{"formula": "Ti8CoRu11Ir4Al8", "sg": "I4mm", "xc": "DFT-r2SCAN", "lattice constant a [Å]": 6.047, "lattice parameter c [Å]": 24.12}
{"formula": "monoclinic TiMoTaC3(010) surface", "sg": "C2/m", "case": "4.6 Å film", "xc": "MACE-MPA-0 (machine-learned potential)", "surface energy γ [J m⁻²]": 3.14}
{"formula": "orthorhombic TaNi2", "sg": "Fmmm", "xc": "MACE-MPA-0 (machine-learned potential)", "average volume per atom [Å³/atom]": 13.4, "measured": "TaNi2 (I4/mmm): volume = 13.11 Å³/atom (diffraction)"}
{"formula": "Mo3S5Te", "case": "P substituting for S (site 3 of 5) in a sheet, 1 in 15", "xc": "DFT-r2SCAN", "remark": "doubtful", "conduction band minimum below the vacuum level [eV]": 5.13}
{"formula": "rhombohedral InBiO2", "sg": "R-3m", "xc": "DFT-PBEsol", "average volume per atom [Å³/atom]": 16.7}
{"formula": "PtPdTe3Se", "case": "neutral selenium vacancy defect in a sheet, 24-atom cell", "xc": "DFT-HSE06", "mean density of states in a window of roughly ±0.4 eV centred on EF [states/eV per atom]": 0.295}
{"formula": "Sr2PAt", "sg": "R-3m", "xc": "DD-PBE0", "theoretical band gap [eV]": 2.55}
{"formula": "Co2In3", "sg": "P-3m1", "xc": "DFT-PBEsol", "speed of sound (shear waves, polycrystal) [km s⁻¹]": 2.482, "Debye characteristic temperature from elastic data [K]": 320.1}